First-principles data

[r²SCAN] orthorhombic strontium zirconium oxide (space group Pnma), +1% biaxial strain in the (001) plane: longest O–X distance (X = first-shell neighbor) = 2.116 Å, ε_⊥ (normal to the (001) plane) = -0.797 %
[GGA-PBEsol] Zr6GaGe (space group P-6m2) (remark: doubtful: the cell is unstable against strain in DFT): elastic stiffness constant C11 = 108.4 GPa, elastic stiffness constant C12 = 154.4 GPa, elastic stiffness constant C13 = 72.16 GPa, elastic stiffness constant C33 = 196.2 GPa, elastic stiffness constant C44 = 46.58 GPa
[HSE] HfTiNbGe (space group P4mm): E_form = -0.4 eV per atom
[DFT-LDA] HfTiZnIn (space group P4mm): E_form = -0.2 eV per atom
[MS-PBEl] MgVPb (space group P4/nmm), at 4 GPa: computed bandgap energy = 0.0 eV
[N12] In2TaAsO8 (space group Cmmm), on the lattice of Ga2TaAsO8: computed lowest direct band-gap energy E_dir = 1.988 eV
[r²SCAN] CsAuHgTe2 (space group Cmme): E_form = -0.6 eV per atom
[r²SCAN] In2Ge2O7 (indium germanate) (space group Fd-3m): lattice parameter along the a axis = 9.738 Å, crystal density = 7.004 g/cc, avg. NN distance r_NN = 1.945 Å
[rSCAN] K2NaAu3C6 (space group C2/m) (remark: doubtful: it includes the strain energy of another functional's geometry): enthalpy of mixing ΔH_mix from the P4/mmm end members NaAuC2 and KAuC2 = 12.79 meV/atom
[PET-OMAD-S (machine-learned potential)] Al3NPAs (space group P3m1), -0.5% biaxial strain in the (11-20) plane: strain-induced change in total energy = 0.424 meV/atom, mean in-plane stress σ_∥ (positive = tensile) = -0.792 GPa
[GGA-PBEsol] Li2PtH6 (lithium hexahydridoplatinate(IV)) (space group Fm-3m), +1.2% biaxial strain in the (001) plane: strain-induced change in total energy = 0.399 meV/atom, mean in-plane stress σ_∥ (positive = tensile) = 0.828 GPa
[r²SCAN+D3(BJ)-ATM] BaSrMg2Zn4Ge4 (space group C2/m): D(E) averaged from about 0.4 eV below to about 0.4 eV above E_F = 0.149 states/eV per atom
[HSE] Cu4Fe2SiGeS8 (space group Pm): mean Fe-site bond distance (CN = 4) = 2.374 Å
[GGA-PBEsol] Sc3Bi2Se (space group Immm) (remark: without LO-TO splitting): highest optical phonon frequency at Γ = 227 1/cm
[GGA-PBEsol] Pd3PtSi2 (space group I-42d): E_form = -0.7 eV per atom
[GGA-PBEsol] delafossite PdCoO2 (space group R-3m), -1.6% biaxial strain in the (10-10) plane: computed bandgap energy = 0.0 eV; vs observed: unstrained PdCoO2 (delafossite, R-3m): band gap = 0 eV (metallic, no gap)
[GGA-PBEsol] Na2ScBiS4 (space group P2/m): lowest optical-branch frequency at the BZ center (negative for an imaginary mode) = 75.63 1/cm, average high-frequency dielectric constant = 7.257, n_avg (long-wavelength limit, mean over directions) = 2.694
[SG4] TiTaIr2 (space group Pm): average volume per atom = 15 Å³ per atom
[LDA+SOC] Mg3SSe2 (space group Immm): computed bandgap energy = 1.8 eV
[vdW-DF] LaInTe2 (space group R3m), +1% uniaxial strain along [11-20]: strain-induced change in total energy = 0.437 meV/atom, uniaxial stress (+ tensile, − compressive) = 0.295 GPa
[r²SCAN] CaAgP (space group P63/mmc) (remark: without LO-TO splitting): highest optical phonon frequency at Γ = 263 1/cm
[r²SCAN] NbVAu2 (space group P4/mmm): lattice parameter along the a axis = 2.803 Å, c = 4.156 Å, crystal density = 13.67 g/cc, avg. NN distance r_NN = 2.803 Å, mean interatomic distance between niobium and its 12 nearest neighbouring atoms = 2.849 Å, mean interatomic distance between vanadium and its 12 nearest neighbouring atoms = 2.849 Å
[r²SCAN] ScGa2AlO6 (space group R-3): reciprocal of the direction-averaged inverse hole effective mass = 2.466 m₀
[HSE12s] Pt2CuGa (space group I4/mmm): computed bandgap energy = 0.0 eV